Simulation summary

Calculations on O substituting for N in InAl2NP2 [I-4m2] (1 in 5) with HSE yield a calculated widest gap near the Fermi level of 0.816 eV and a calculated gap between filled and empty levels of 0.000 eV. With HSE, we obtain for Al replacing Ge (AlGe) in Cu2GeK2S4 [P2/c] (on 1 of 4 sublattice sites) a calculated widest gap near the Fermi level of 2.394 eV, a calculated gap between filled and empty levels of 0.083 eV, a net spin moment of the cell of 1 μB and a largest spin moment on one atom of 0.126 μB. Measurements on undoped Cu2GeK2S4 (monoclinic) find a band gap of 2.3 eV (single crystal). With r²SCAN+D3(BJ)-ATM, we obtain for MgLa2ZrO6 [P21/c] a calculated widest gap near the Fermi level of 4.811 eV and a calculated gap between filled and empty levels of 4.811 eV. With HSE, we obtain for a neutral B-site vacancy (VB) (site 3 of 3) in AlAs6B3Ga2 [Cm] (48-atom supercell) a calculated widest gap near the Fermi level of 0.804 eV and a calculated gap between filled and empty levels of 0.000 eV. With LDA, we obtain for Re replacing Si (ReSi) in orthorhombic beryllium silicon nitride (on 1 of 8 sublattice sites) a calculated widest gap near the Fermi level of 2.249 eV and a calculated gap between filled and empty levels of 0.000 eV. Calculations on I replacing Se (ISe) in Hg2S3SeZn2 [Cm] (on 1 of 4 sublattice sites) with r²SCAN yield a calculated widest gap near the Fermi level of 0.672 eV and a calculated gap between filled and empty levels of 0.000 eV. With B1WC, we obtain for Hg substituting for Cd in Sr2CdO3 [Imm2] (1 in 5) a calculated widest gap near the Fermi level of 2.513 eV and a calculated gap between filled and empty levels of 2.513 eV. Calculations on MgO2 [Pa-3] with DD-RSH-CAM yield a calculated widest gap near the Fermi level of 9.226 eV and a calculated gap between filled and empty levels of 9.226 eV. Measurements on MgO2 (Pa-3) find an optical gap of 4.41 eV (nanostructure, UV-Vis absorption). Calculations on Al5As2InSb4 [P3m1] with HSE yield a calculated widest gap near the Fermi level of 0.575 eV and a calculated gap between filled and empty levels of 0.575 eV. With GGA-PBEsol, we obtain for Hg replacing Bi (HgBi) in eulytite (bismuth orthosilicate) (on 1 of 8 sublattice sites) a calculated widest gap near the Fermi level of 2.840 eV and a calculated gap between filled and empty levels of 0.000 eV. As measured, undoped Bi4Si3O12 (I-43d) has an optical gap of 4.35 eV (single crystal, transmission cut-off wavelength). Calculations on Ag replacing K (AgK) (10-fold site) in potassium palladium hydride (K3PdH5) [P4/mbm] (on 1 of 12 sublattice sites) with HSE yield a calculated widest gap near the Fermi level of 4.102 eV and a calculated gap between filled and empty levels of 4.102 eV. Calculations on a neutral Ti-site vacancy (VTi) in titanium manganese oxide (TiMnO4) [P2_1/c] (36-atom supercell) with r²SCAN+rVV10 yield a calculated widest gap near the Fermi level of 0.411 eV and a calculated gap between filled and empty levels of 0.000 eV. With HISS, we obtain for CdPb2STe2 [P-3m1] a calculated widest gap near the Fermi level of 0.896 eV and a calculated gap between filled and empty levels of 0.896 eV. Calculations on the neutral H interstitial (H_i) in magnesium cadmium zinc oxide (MgCd2Zn3O6) [Pm] (24-atom supercell) with HSE yield a calculated widest gap near the Fermi level of 1.391 eV and a calculated gap between filled and empty levels of 0.000 eV. Calculations on rocksalt lead polonide with r²SCAN yield a calculated widest gap near the Fermi level of 0.638 eV and a calculated gap between filled and empty levels of 0.638 eV. Calculations on Ag replacing Sn (AgSn) in ilmenite cadmium metastannate [R-3] (Ag doping level: 25%) with DD-PBE0 yield a calculated widest gap near the Fermi level of 2.021 eV, a calculated gap between filled and empty levels of 2.021 eV, a net spin moment of the cell of 1 μB and a largest spin moment on one atom of 0.265 μB. In experiments on undoped CdSnO3 (ilmenite, R-3), the band gap is 3.07 eV.